Mg2TiSiN4 (space group Pm) was studied in TM, where its energy relative to the ordered Pmn21 structure equals 26.76 meV atom⁻¹. Within DFT-r2SCAN, YIn3AlN5 (space group Imm2) (at the lattice parameters of ScIn3AlN5) is found to have a transverse elastic wave velocity in the polycrystal of 2.633 km s⁻¹ and a Debye temperature from elastic wave velocities of 365.8 K. Within DFT-r2SCAN, In2B3P4Sb (space group Cm) is found to have a volume per atom of 17.6 Å³ per atom. FeIr2 (space group C2/m) (spins parallel) was studied in DFT-PBEsol, where its magnetic moment equals 0.68 μ_B/atom. PtAu5 (space group P-62m) was studied in PET-MAD-S 1.6 (machine-learned potential), where its volume per atom equals 17.4 Å³ per atom. Within PBEsol+SOC, FeRhPdMn (space group I-4m2) (at 9 GPa) is found to have a magnetic moment of 0.02 μ_B/atom. Co2NiAl (space group Fm-3m) (uniaxially strained by +1.6% along [111], zero transverse strain) was studied in DFT-PBEsol, where its density of states within about 0.2 eV of the Fermi energy equals 0.975 states/eV per atom, its average Fermi velocity equals 2.179 10⁵ m/s, its spin polarization near EF equals -50.19 %, its maximum spin magnetic moment on a single atom equals 1.008 Bohr magnetons, its MAE per atom (> 0 for easy axis) equals 0.003 meV atom⁻¹ and its magneto-crystalline anisotropy energy (MAE) per volume (positive values favour an easy axis) equals 0.046 MJ/m³. TiNbMo2O6 (space group R3) was studied in DFT-HSE06, where its maximum spin magnetic moment on a single atom equals 2.005 Bohr magnetons. GaBN2 (space group P-4m2) (uniaxial [110] strain of -1%) was studied in DFT-HSE06, where its computed minimum vertical band gap equals 4.890 eV, its elastic strain energy equals 0.857 meV atom⁻¹ and its uniaxial stress σ (positive in tension) equals -3.167 GPa. Ba6Mn2N6O (space group R-3) was studied in DFT-HSE06, where its magnetic moment equals 0.13 μ_B/atom. Within DFT-r2SCAN, Ti3IrCo2 (space group P-3m1) is found to have a density of states within about 0.4 eV of the Fermi energy of 0.571 states/eV per atom, a spin polarization near EF of 59.30 % and a maximum spin magnetic moment on a single atom of 1.529 Bohr magnetons. Within rev-vdW-DF2, PtAgRu6 (space group P4/mmm) (on the lattice of PtAgCu6) is found to have a density of states within about 0.2 eV of the Fermi energy of 1.090 states/eV per atom. Mg5PdIn (space group P4/mmm) was studied in DFT-HSE06, where its formation energy per atom equals -0.34 eV per atom. Ti4CoNi3 (space group P-1) (P-1 configuration, 50% heteroatomic pairs) was studied in DFT (LDA) (remark: doubtful: it includes the strain energy of another functional's geometry), where its formation energy per atom equals -0.42 eV per atom. Within LAK, TiWNi2Si2 (space group P21/m) is found to have a density of states within about 0.4 eV of the Fermi energy of 0.580 states/eV per atom. Zr2InN (space group P63/mmc) was studied in WC, where its density of states within about 0.2 eV of the Fermi energy equals 0.418 states/eV per atom. ordered Cd0.125Mg0.875O (space group P3m1) was studied in HSE06@PBE, where its computed energy band gap equals 2.64 eV. Within DFT-HSE06, MgZn3S2Se2 (space group R3m) is found to have a computed energy band gap of 2.64 eV. MnPd2 (space group Cmcm) (on the lattice of MnFe2) was studied in DFT-PBEsol, where its magnetic moment equals 0.45 μ_B/atom. Hf2MoAs6 (space group C222) was studied in PET-OMAD-S (machine-learned potential), where its formation energy per atom equals -0.40 eV per atom. In2Al3PAs4 (space group Imm2) was studied in LAK (remark: doubtful: it includes the strain energy of another functional's geometry), where its formation energy per atom equals -0.52 eV per atom. In3VO7 (space group R3m) was studied in DD-PBE0, where its computed minimum vertical band gap equals 5.019 eV. LiSeAsO (space group Cm) was studied in DFT-PBEsol, where its lowest q = 0 optical phonon frequency ν_opt (minus sign if imaginary) equals -176.6 cm⁻¹. C49 ZrSi2 was studied in DFT (LDA), where its volume per atom equals 16.1 Å³ per atom. When it is measured, the volume is 16.71 Å³/atom (diffraction).